First-principles data

formula & symmetry & system & theory & remark & result & experiment \\
\hline
rhombohedral BaSb2Ga2O7 & #155 & - & TASK & - & hole effective mass (harmonic mean over directions) 1.539 m0 & - \\
YCuMnTe3 & Cmcm & Ga substituting for Mn, 1 in 6 & DFT-LDA & doubtful: it includes the strain energy of another functional's geometry & substitution energy E_sub -0.7 eV & - \\
hexagonal intermetallic LuCuAl(10-10) slab & #189 & 12.1-Å-thick slab & HSE06 hybrid DFT & doubtful: it includes the strain energy of another functional's geometry & surface formation energy 1.6 J/m^2 & - \\
Ca2RhGeSn & C2/m & - & HSE06 hybrid DFT & doubtful: it includes the strain energy of another functional's geometry & E_form -0.8 eV per atom & - \\
sanmartinite (WZnO4) & - & Ga-for-W substitution, 1 out of 4 & DD-RSH-CAM & doubtful & calculated widest gap in the density of states around EF 2.310 eV & - \\
tetragonal intermetallic Ca3Ag2(101) slab & #127 & 11.4-Å-thick slab & HSE06 hybrid DFT & - & E_vac − EF 3.0 eV & - \\
hexagonal zirconium silicide (Zr2Si) & #189 & - & DFT-LDA & - & E_form -0.8 eV per atom & Zr2Si (CuAl2 type, I4/mcm): formation enthalpy = -50 kcal/mol (298 K) \\
orthorhombic ordered AlP0.75As0.25 & #38 & neutral P monovacancy (site 1 of 4), 32-site supercell, all Δμ = 0 relative to the elemental phases & PBEsol+D3(BJ) & doubtful: it includes the strain energy of another functional's geometry & E_f 4.3 eV & - \\
orthorhombic lithium oxide (Li2O) & #62 & - & DD-RSH-CAM & - & calculated widest gap in the density of states around EF 9.706 eV; calculated energy of the lowest unoccupied state relative to the highest occupied state 9.706 eV & Li2O (Fm-3m): band gap = 8.0 eV \\
BaAg2SiSe2Te2 & Fmm2 & (110) surface, 7.3 Å film & HISS & - & calculated E_gap 2.8 eV & - \\
TiNb2Ru4Al & R-3m & neutral Ti vacancy, 32-atom cell & r2SCAN meta-GGA & - & mean radial displacement of the defect's first coordination shell (positive outward) 0.007 Å; maximum host-atom displacement 0.062 Å & - \\
tetragonal intermetallic Co3Zn & #123 & - & SOGGA & without LO-TO splitting & highest phonon wavenumber at q = 0 (without LO–TO splitting) 285 cm-1 & - \\